Simulation summary

formula  space group  system  observed  theory  remark  result
YLuO3  R32  +1% biaxial strain in the (11-20) plane  -  GGA-PBE  -  lattice parameter a 5.777 Å; c-axis lattice parameter 15.26 Å; density 7.112 g/cm3; mean distance to the closest neighbouring atom 2.226 Å; d_min(O–first shell) 2.214 Å; maximum first-shell bond length around oxygen 2.387 Å
NaBiHfTiO6  F-43m, No. 216  -  -  GGA-PBEsol  -  lattice parameter a 7.917 Å; density 7.418 g/cm3; mean distance to the closest neighbouring atom 2.113 Å
ordered CdS0.5Se0.25Te0.25  Cm, No. 8  uniaxially strained by +3% along [010]  -  GGA-PBEsol  -  lattice parameter a 15.66 Å; b lattice parameter 4.423 Å; c-axis lattice parameter 7.292 Å; density 5.336 g/cm3; mean distance to the closest neighbouring atom 2.589 Å; d_min(Cd–first shell) 2.541 Å
CoNiB  Fmmm  -3.6% biaxial strain in the (100) plane  -  GGA-PBEsol  -  lattice parameter a 4.300 Å; b lattice parameter 6.685 Å; c-axis lattice parameter 6.735 Å; density 8.812 g/cm3; mean distance to the closest neighbouring atom 2.064 Å; d_min(Ni–first shell) 2.067 Å
SnPbGe2  R3m, No. 160  uniaxially strained by +0.5% along [0001]  -  GGA-PBE  -  lattice parameter a 4.462 Å; c-axis lattice parameter 21.99 Å; density 6.192 g/cm3; mean distance to the closest neighbouring atom 2.717 Å; d_min(Pb–first shell) 2.754 Å; maximum first-shell bond length around lead 2.785 Å
silicon(IV) oxide  Ima2, No. 46  -  SiO2 (amorphous, fused quartz fiber): density 2.2 g/cm³  GGA-PBE  -  lattice parameter a 10.00 Å; b lattice parameter 8.605 Å; c-axis lattice parameter 5.151 Å; density 1.800 g/cm3; mean distance to the closest neighbouring atom 1.632 Å; d_min(Si–first shell) 1.625 Å
BiTe  P-3m1  -  a = 6.47 Å (298 K), density 8.23 g/cm³ (tsumoite, calculated from X-ray cell)  PBE+D3(BJ)  -  lattice parameter a 4.418 Å; c-axis lattice parameter 23.78 Å; density 8.343 g/cm3; mean distance to the closest neighbouring atom 3.098 Å; d_min(Te–first shell) 3.070 Å; maximum first-shell bond length around tellurium 3.245 Å
rock-salt TaC  Fm-3m  at 3 GPa  TaC (cubic, Fm-3m) at ambient pressure: density 14.5 g/cm³ (293 K); TaC (fcc, Fm-3m) at ambient pressure: a = 4.46 Å  GGA-PBEsol  -  lattice parameter a 4.431 Å; density 14.73 g/cm3; mean distance to the closest neighbouring atom 2.215 Å; d_min(Ta–any atom) 2.215 Å
La2YLuO6  Pm, No. 6  uniaxially strained by -2% along [001]  -  GGA-PBE  -  lattice parameter a 6.104 Å; b lattice parameter 3.925 Å; c-axis lattice parameter 6.326 Å; density 7.000 g/cm3; mean distance to the closest neighbouring atom 2.263 Å; d_min(La–first shell) 2.332 Å
Cd2HgF6  Immm, No. 71  -  -  DFT-LDA  -  lattice parameter a 3.789 Å; b lattice parameter 5.368 Å; c-axis lattice parameter 11.36 Å; density 7.753 g/cm3; mean distance to the closest neighbouring atom 2.304 Å
SnSi2O6  C2, No. 5  -  -  GGA-PBEsol  -  lattice parameter a 9.188 Å; b lattice parameter 4.853 Å; c-axis lattice parameter 5.676 Å; density 3.554 g/cm3; mean distance to the closest neighbouring atom 1.659 Å; conventional-cell β 90.77 °
SnSi5C6  P3m1  -  -  r²SCAN  -  lattice parameter a 3.159 Å; c-axis lattice parameter 15.59 Å; density 4.080 g/cm3; mean distance to the closest neighbouring atom 1.897 Å; d_min(Si–first shell) 1.839 Å; maximum first-shell bond length around silicon 1.928 Å
RuCo3Si8  Cmmm, No. 65  at 2.5 gigapascals  -  GGA-PBE  -  lattice parameter a 7.583 Å; b lattice parameter 11.06 Å; c-axis lattice parameter 3.781 Å; density 5.262 g/cm3; mean distance to the closest neighbouring atom 2.314 Å; d_min(Co–first shell) 2.275 Å
Rb2NiF6  Fm-3m  -  a = 8.462 Å (diffraction)  GGA-PBE  -  lattice parameter a 8.624 Å; density 3.559 g/cm3; mean distance to the closest neighbouring atom 2.092 Å
ordered W0.5Mo0.5SeTe  Pm, No. 6  -  -  PBE+D3(BJ)  -  lattice parameter a 6.123 Å; b lattice parameter 3.375 Å; c-axis lattice parameter 12.91 Å; density 8.625 g/cm3; mean distance to the closest neighbouring atom 2.612 Å; conventional-cell β 90.12 °
Gd3Pd20As6  Fm-3m, No. 225  -  -  PBE+U  -  lattice parameter a 12.58 Å
lanthanum oxyselenide  P-3m1, No. 164  uniaxially strained by -2% along [0001]  unstrained La2O2Se (P-3m1): a = 4.07, c = 7.124 Å (diffraction)  GGA-PBEsol  -  lattice parameter a 4.075 Å; c-axis lattice parameter 6.955 Å; density 6.454 g/cm3; mean distance to the closest neighbouring atom 2.505 Å; d_min(O–first shell) 2.360 Å; maximum first-shell bond length around oxygen 2.430 Å
ordered FeSe0.75Te0.25  Pmm2, No. 25  +2% biaxial strain parallel to (001)  -  GGA-PBEsol  -  lattice parameter a 3.876 Å; b lattice parameter 5.006 Å; c-axis lattice parameter 6.498 Å; density 7.743 g/cm3; mean distance to the closest neighbouring atom 2.464 Å; d_min(Fe–first shell) 2.410 Å
Ge11Si  P3m1, No. 156  -  -  GGA-PBE  -  lattice parameter a 4.038 Å; c-axis lattice parameter 19.98 Å; density 4.865 g/cm3; mean distance to the closest neighbouring atom 2.473 Å
PbAl2ZrO6  Imm2, No. 44  -1.5% biaxial strain parallel to (010)  -  GGA-PBEsol  -  lattice parameter a 5.291 Å; b lattice parameter 7.556 Å; c-axis lattice parameter 5.185 Å; density 7.184 g/cm3; mean distance to the closest neighbouring atom 1.959 Å; d_min(Pb–first shell) 2.307 Å
aluminum orthotantalate  Cmmm, No. 65  at 9 gigapascals  AlTaO4 (alumotantite, Pbcn) at ambient pressure: density 7.47 g/cm³  GGA-PBEsol  -  lattice parameter a 6.316 Å; b lattice parameter 6.402 Å; c-axis lattice parameter 2.961 Å; density 7.542 g/cm3; mean distance to the closest neighbouring atom 1.911 Å; d_min(O–first shell) 1.898 Å
ordered Cs0.5Rb0.5AuO2  Amm2, No. 38  -  -  GGA-PBEsol  doubtful  lattice parameter a 6.047 Å; mean distance to the closest neighbouring atom 2.218 Å
MnVO4  P21/c, No. 14  +1.6% biaxial strain parallel to (010)  -  GGA-PBE  -  lattice parameter a 5.446 Å; b lattice parameter 4.448 Å; c-axis lattice parameter 5.483 Å; density 4.692 g/cm3; mean distance to the closest neighbouring atom 1.905 Å; d_min(O–first shell) 1.885 Å
In3B3P5As  P3m1, No. 156  uniaxially strained by +1% along [0001]  -  GGA-PBE  -  lattice parameter a 3.686 Å; c-axis lattice parameter 19.33 Å; density 4.428 g/cm3; mean distance to the closest neighbouring atom 2.201 Å; d_min(P–first shell) 1.968 Å; maximum first-shell bond length around phosphorus 2.512 Å